We ran r²SCAN50 on trimagnesium dinitride (Mg3N2) [P6_3/mmc] and found that its calculated minimum direct band gap is 5.303 eV. In the lab, Mg3N2 (anti-bixbyite, Ia-3) shows a band gap of 2.8 eV.
We ran HSE06 on ordered Sc0.4In0.6N [Imm2] and found that its calculated minimum direct band gap is 1.944 eV.
We ran B3PW91 on ordered Hg0.6Zn0.4Te [I-4m2] (+2.4% strain applied along the [001] axis) and found that its calculated minimum direct band gap is 0.839 eV.
When As2 Ba1 O11 Ta2 [R-3m] is calculated with HSE06, the calculated minimum direct band gap is 4.418 eV.
When Al6 O12 W1 [R-3] is calculated with HISS, the calculated minimum direct band gap is 5.669 eV.
When Al1 N3 Sc2 [Immm] is calculated with GW (G0W0@HSE06), the calculated minimum direct band gap is 3.175 eV.
When Ba2 I6 Na1 Tl1 [R3] is calculated with HSE06, the calculated minimum direct band gap is 4.552 eV.
We ran optPBE-vdW on c-boron monophosphide (+1% strain applied along the [110] axis) and found that its calculated minimum direct band gap is 3.347 eV. Experiment gives BP (F-43m) a smallest direct gap of 4.25 eV (film, photo- and electroreflectance).
When Ca1 I6 Rb1 Sb1 [P312] ((0001) biaxial strain, ε = +1.5%) is calculated with HSE06, the calculated minimum direct band gap is 3.239 eV, the strain-induced change in total energy is 1.291 meV per atom and the average in-plane normal stress (+ tensile, − compressive) is 0.283 GPa.
When cadmium carbodiimide (CdCN2) [R-3m] (+1.6% biaxial strain parallel to (11-20), zero out-of-plane strain) is calculated with TM, the calculated minimum direct band gap is 2.216 eV.
When ordered Sr0.8Ca0.2Te [I4/mmm] is calculated with RS-DDH, the calculated minimum direct band gap is 2.827 eV.
When Cd2 O6 Sr1 Te1 [R-3] is calculated with QSGW, the calculated minimum direct band gap is 4.571 eV.